MoP in P-6m2, (11-20) surface, 4.8 Å film; LDA; mean distance to the closest neighbouring atom 2.388 angstrom; slab thickness between the outermost nuclei 3.647 angstrom; separation of the closest pair of atoms 2.328 angstrom
MgZn2O3 in P21, Br-for-O substitution (Br_O) (next to 4 Zn), 1 in 12; PBE; calculated largest energy gap near the Fermi level 1.212 eV; calculated electronic gap between occupied and empty levels 0.000 eV; vs lab value: MgZn2O3 (alloy, P63mc): band gap = 3.99 eV (film, optical transmission)
Ti2Cl3I2Br in Pm; HSEsol; maximum spin magnetic moment on a single atom 0.000 μ_B
rutile chromium dioxide(001) surface, 7.2 Å film; LDA; magnetic moment 0.65 μ_B/atom
CsReN2F2 in C2/c; PET-MAD-S 1.6 (machine-learned potential); shear modulus (VRH average) 11.62 GPa; Young's modulus (Voigt–Reuss–Hill average) 30.80 GPa; Poisson's ratio (Voigt–Reuss–Hill average) 0.325; polycrystalline P-wave velocity 2.861 km/s; polycrystalline transverse sound velocity 1.456 km/s; elastic Debye temperature θD 180.7 K
ordered Ta0.75Nb0.25N in Pm; PBE; DOS near EF (about ±0.4 eV) 0.315 states/eV per atom; shear modulus (VRH average) 69.07 GPa; Young's modulus (Voigt–Reuss–Hill average) 187.5 GPa; Poisson's ratio (Voigt–Reuss–Hill average) 0.357
ordered Al0.75In0.25P in P-43m; WC; mean atomic volume 21.6 Å³/atom
VF2 in P42/mnm, C substituting for F, under +0.5% of biaxial strain in the (001) plane, 1 in 16; PBEsol; total magnetic moment per cell 21 μ_B; maximum spin magnetic moment on a single atom 2.545 μ_B
ordered W0.5Mo0.5Si2 in P21/m; r2SCAN; DOS near EF (about ±0.4 eV) 0.095 states/eV per atom
wolframite indium tantalate(001) surface, 7.8 Å film; PBEsol; valence band maximum below the vacuum level 6.62 eV
HfNbCN in P4/mmm, P-for-C substitution (P_C), 25% P; r2SCAN; DOS near EF (about ±0.4 eV) 0.267 states/eV per atom
silicon disulfide in P21/c, isolated sheet, 1 layer; PBE+D3; valence band maximum below the vacuum level 6.20 eV
TiNbSi2 in Immm, (010) surface, 8.9 Å film; vdW-DF2; work function Φ 3.74 eV
ordered MoS1.5Se0.5 in P3m1, neutral Mo self-interstitial (Mo_i), 24-atom cell, from the pure elements; PBEsol (remark: doubtful: it includes the strain energy of another functional's geometry); energy of formation 2.58 eV
zirconium silicon sulfide(100) surface in P4/nmm, 10.5 Å film; LAK (remark: doubtful: it includes the strain energy of another functional's geometry); E_surf 1.57 J/m^2
ordered Sb2Se1.5Te1.5 in C2/m; LDA (remark: doubtful: it includes the strain energy of another functional's geometry); ΔHf -0.17 eV atom⁻¹
Ru in Fm-3m, (001) surface, 9.4 Å film; r2SCAN (remark: doubtful: it includes the strain energy of another functional's geometry); E_surf 3.23 J/m^2
KYS2(11-20) surface in R-3m, 6.1 Å film; HSE06@PBE; electron affinity (EA) 1.91 eV
BAlP2 in R3m, neutral vacancy on the Al sublattice (V_Al), 28-atom cell, from the pure elements; PBEsol; energy of formation 2.17 eV
tetragonal tin monophosphide(100) surface, 11.6 Å film; PBE; calculated bandgap energy 0.00 eV
InAu3O2 in Pmma; r2SCAN; mean atomic volume 19.3 Å³/atom
TiPt8 in I4/mmm, neutral vacancy on the Pt sublattice (V_Pt) (next to 11 Pt and 1 Ti), 27-atom cell, Pt-rich; PBE; energy of formation 1.39 eV
NbMoSe3Te in P3m1, Cl-for-Se substitution (Cl_Se) (site 1 of 3), 1 in 12; rev-vdW-DF2 (remark: doubtful: the cells may differ in a second way, such as a distortion that only some of them made, so their differences needn't come from the stated change); DOS near EF (about ±0.4 eV) 0.649 states/eV per atom
Ta3Al5 in P4/mmm, Si-for-Al substitution (Si_Al) (next to 8 Al and 4 Ta), 10% Si; r2SCAN; lattice constant a 3.934 angstrom; unit cell dimension c 8.267 angstrom; mean dopant-site bond length (CN = 12) 2.822 angstrom; volume change per atom -0.861 %